DFT results

Within Boltzmann equation in PET-MAD, on a structure that the potential relaxed and DFT didn't, Al2Si2O7 [C2/c, No. 15] (temperature: 300) is found to have a share of the lattice thermal conductivity that is tunnelling between modes at 300 K by the Boltzmann equation in a learned potential of 3.19 %, a share of the heat-carrying phonons' scattering that is by four-phonon collisions at 300 K by the Boltzmann equation in a learned potential of 6.0 %, a free path beyond which half of the heat is carried at 300 K by the Boltzmann equation in a learned potential of 87.0 nm, a lattice thermal conductivity along a at 300 K by the Boltzmann equation in a learned potential of 17.48 W/(m K), a lattice thermal conductivity along b at 300 K by the Boltzmann equation in a learned potential of 17.48 W/(m K) and a lattice thermal conductivity along c at 300 K by the Boltzmann equation in a learned potential of 16.20 W/(m K). Ba2Sr3Ge2N6 [C2/c, No. 15] (temperature: 300) was studied in Boltzmann equation in PET-MAD, on a structure that the potential relaxed and DFT didn't, where its share of the lattice thermal conductivity that is tunnelling between modes at 300 K by the Boltzmann equation in a learned potential equals 22.00 %, its share of the heat-carrying phonons' scattering that is by four-phonon collisions at 300 K by the Boltzmann equation in a learned potential equals 8.0 %, its free path beyond which half of the heat is carried at 300 K by the Boltzmann equation in a learned potential equals 6.9 nm, its lattice thermal conductivity along a at 300 K by the Boltzmann equation in a learned potential equals 1.67 W/(m K), its lattice thermal conductivity along b at 300 K by the Boltzmann equation in a learned potential equals 1.43 W/(m K) and its lattice thermal conductivity along c at 300 K by the Boltzmann equation in a learned potential equals 1.51 W/(m K). ZnGa2O4 (zinc gallium oxide) [Fd-3m, No. 227] (temperature: 300) was studied in Boltzmann equation in PET-OMat, on a structure that the potential relaxed and DFT didn't, where its share of the lattice thermal conductivity that is tunnelling between modes at 300 K by the Boltzmann equation in a learned potential equals 3.86 %, its share of the heat-carrying phonons' scattering that is by four-phonon collisions at 300 K by the Boltzmann equation in a learned potential equals 3.7 %, its free path beyond which half of the heat is carried at 300 K by the Boltzmann equation in a learned potential equals 110.6 nm, its lattice thermal conductivity along a at 300 K by the Boltzmann equation in a learned potential equals 18.57 W/(m K), its lattice thermal conductivity along b at 300 K by the Boltzmann equation in a learned potential equals 18.57 W/(m K) and its lattice thermal conductivity along c at 300 K by the Boltzmann equation in a learned potential equals 18.57 W/(m K). In experiments on it, the thermal conductivity is 19.46 W/(m K) (polycrystal, 295 K) and the thermal conductivity is 22.1 W/(m K) (spinel, single crystal, 298 K). AlGeTe3 [P-31m] (temperature: 300) was studied in Boltzmann equation in PET-OMAD, on a structure that the potential relaxed and DFT didn't, where its share of the lattice thermal conductivity that is tunnelling between modes at 300 K by the Boltzmann equation in a learned potential equals 4.63 %, its share of the heat-carrying phonons' scattering that is by four-phonon collisions at 300 K by the Boltzmann equation in a learned potential equals 7.1 %, its free path beyond which half of the heat is carried at 300 K by the Boltzmann equation in a learned potential equals 39.1 nm, its lattice thermal conductivity along a at 300 K by the Boltzmann equation in a learned potential equals 3.83 W/(m K), its lattice thermal conductivity along b at 300 K by the Boltzmann equation in a learned potential equals 3.83 W/(m K) and its lattice thermal conductivity along c at 300 K by the Boltzmann equation in a learned potential equals 0.48 W/(m K).